## AlGa2InSb4 [#111], (001) biaxial strain, ε = -1%
evGW@r2SCAN results
theoretical direct gap E_g,dir: 1.004 eV

## N [P63/mmc], at 1.5 GPa
r2SCAN+D3(BJ) results
theoretical direct gap E_g,dir: 7.256 eV
experiment: N2 (Pa-3): optical gap 8.5 eV (film, 6 K, VUV absorption)

## BSiSbN4 [#146]
TM results
theoretical direct gap E_g,dir: 2.773 eV

## PbSrS2O8 [#164], in the unit cell of SrCaS2O8
HSE06 hybrid DFT results
theoretical direct gap E_g,dir: 5.856 eV

## CdSiP2 [I-42d], +1% uniaxial strain along [100]
HSE06 hybrid DFT results
theoretical direct gap E_g,dir: 1.976 eV
strain energy: 0.566 meV/atom
stress along the uniaxial loading direction (positive for tension): 0.860 GPa
experiment: unstrained CdSiP2 (chalcopyrite, I-42d): smallest direct gap 2.75 eV (300 K, electroreflectance)

## RbKLi2Se2 [P4mm], -3% biaxial strain in the (110) plane
DD-RSH-CAM results
theoretical direct gap E_g,dir: 4.588 eV

## CaZn5S4Se2 [P3m1]
HSE06 hybrid DFT results
theoretical direct gap E_g,dir: 2.503 eV
hole conductivity effective mass (directional harmonic mean): 0.833 mₑ

## ZnAuCsSe2 [#67]
AM05 results
theoretical direct gap E_g,dir: 1.843 eV

## AlIn3Sb4 [#121]
B3LYP results
theoretical direct gap E_g,dir: 1.066 eV

## NaCuC2 [P4/mmm], -1% uniaxial strain along [100]
r2SCAN+D4 results
theoretical direct gap E_g,dir: 1.063 eV

## InGa2AlP4 [R3m]
r2SCAN meta-GGA results
theoretical direct gap E_g,dir: 1.437 eV

## MgTe [F-43m], +2% uniaxial strain along [001]
HSE12 results
theoretical direct gap E_g,dir: 3.468 eV
experiment: unstrained MgTe (F-43m): band gap 3.6 eV

## MgIn2ZrN4 [I-42m]
PBE0 results
theoretical direct gap E_g,dir: 3.710 eV

## RbClF2 [#12]
DFT-LDA results
theoretical direct gap E_g,dir: 3.506 eV

## HfGeO4 [#119], in the unit cell of HfSnO4
HSE06 hybrid DFT results
theoretical direct gap E_g,dir: 3.901 eV

## Al3In5P8 [#8], in the unit cell of In5Al3As8
HSE06 hybrid DFT results
theoretical direct gap E_g,dir: 1.486 eV